Calculated properties

AgAlCu (P3m1) by PET-OMAD-S (machine-learned potential) → stiffness matrix element C44 52.65 GPa, Voigt-Reuss-Hill Poisson ratio ν_VRH 0.299, polycrystalline longitudinal sound velocity 4.875 km/s, S-wave velocity of the polycrystalline material 2.610 km/s, Debye temperature from elastic constants 355.3 K
cubic H2Ti by PBEsol → volume 7.0 Å3/atom; vs measured: volume 7.42 Å³/atom (diffraction)